| Formula | Symmetry | System | Functional | Remark | Result | lab value |
|---|---|---|---|---|---|---|
| ordered Ga<sub>0.5</sub>Al<sub>0.5</sub>P<sub>0.5</sub>As<sub>0.5</sub> | P3m1 | Si substituting for As, 1 in 9 | PBEsol+D3 | - | calculated widest gap near the Fermi level 0.878 eV; calculated gap between filled and empty levels 0.000 eV | - |
| ordered Mg<sub>0.5</sub>Zn<sub>0.5</sub>GeO<sub>3</sub> | R3 | neutral Zn on the Ge site (site 2 of 2), 40-atom cell | GGA-PBEsol | - | calculated widest gap near the Fermi level 2.643 eV; calculated gap between filled and empty levels 0.185 eV | - |
| ordered In<sub>0.2</sub>Al<sub>0.8</sub>Sb | Cm | - | GGA-PBE | - | calculated widest gap near the Fermi level 0.628 eV; calculated gap between filled and empty levels 0.628 eV | - |
| ordered MoSe<sub>0.5</sub>Te<sub>1.5</sub> | P-3m1 | neutral Se on the Te site (site 1 of 3), 36-atom cell | HSE | - | calculated widest gap near the Fermi level 0.800 eV; calculated gap between filled and empty levels 0.800 eV | - |
| GaAl<sub>2</sub>PAs<sub>2</sub> | P3m1 | Si substituting for As (next to 4 Al), 1 in 8 | GGA-PBE | doubtful: the moment doesn't fit the electron count, so bands are partly filled on this k-mesh | calculated widest gap near the Fermi level 0.808 eV; calculated gap between filled and empty levels 0.000 eV | - |
| ordered NaAgSe<sub>0.25</sub>S<sub>0.25</sub>Te<sub>0.5</sub> | I4mm | Zn substituting for Ag, 1 in 8 | LAK | - | calculated widest gap near the Fermi level 1.057 eV; calculated gap between filled and empty levels 0.000 eV | - |
| MoRe<sub>2</sub>Se<sub>4</sub> | P1 | Ru substituting for Re (site 2 of 4), 1 in 8 | HSE | doubtful | calculated widest gap near the Fermi level 0.743 eV | - |
| ordered Sn<sub>0.5</sub>Ge<sub>0.25</sub>Si<sub>0.25</sub>O<sub>2</sub> | I-4 | neutral missing O atom (next to 1 Ge), 24-atom cell | HSE06@PBE | - | calculated widest gap near the Fermi level 1.781 eV; calculated gap between filled and empty levels 1.781 eV | - |
| Mg<sub>3</sub>SSe<sub>2</sub> | I-4m2 | Sb substituting for Se, 10% Sb | HSE06@PBE | - | calculated widest gap near the Fermi level 1.489 eV; calculated gap between filled and empty levels 1.158 eV; net spin moment of the cell 1 μB; largest spin moment on one atom 0.245 μB | - |
| Hf<sub>2</sub>SnS<sub>6</sub> | - | neutral missing S atom (next to 3 Hf) in a sheet, 27-atom cell | WC | - | calculated widest gap near the Fermi level 1.104 eV; calculated gap between filled and empty levels 0.000 eV | - |
| SnWO<sub>5</sub> | Cm | In substituting for Sn (site 2 of 3), 1 in 6 | HSE | doubtful | calculated widest gap near the Fermi level 2.009 eV | - |
| ordered In<sub>0.25</sub>Ga<sub>0.25</sub>Al<sub>0.5</sub>N | P-42m | Si substituting for N, 1 in 16 | PBE0@PBE | doubtful | calculated widest gap near the Fermi level 1.394 eV; calculated gap between filled and empty levels 1.394 eV | - |
| Ba<sub>3</sub>SnS<sub>5</sub> | I4/mcm | neutral missing Ba atom (8-fold site), 36-atom cell | GGA-PBEsol | doubtful: the moment doesn't fit the electron count, so bands are partly filled on this k-mesh | calculated widest gap near the Fermi level 1.789 eV; calculated gap between filled and empty levels 0.000 eV | - |
| ordered Ga<sub>0.25</sub>Al<sub>0.75</sub>N | Pm | neutral Ga on the Al site (site 1 of 3), 32-atom cell | GGA-PBEsol | - | calculated widest gap near the Fermi level 3.389 eV; calculated gap between filled and empty levels 3.389 eV | Ga0.25Al0.75N (alloy, wurtzite, P63mc): band gap 5.25 eV (film, 300 K, deep-UV photoluminescence) |
| PbO | - | Al substituting for Pb in a sheet, 25% Al | HSE06@PBE | - | calculated widest gap near the Fermi level 2.587 eV; calculated gap between filled and empty levels 1.137 eV; net spin moment of the cell 1 μB; largest spin moment on one atom 0.152 μB | - |
| InGaS2 | P-6m2 | - | LDA | - | calculated widest gap near the Fermi level 0.774 eV; calculated gap between filled and empty levels 0.774 eV | - |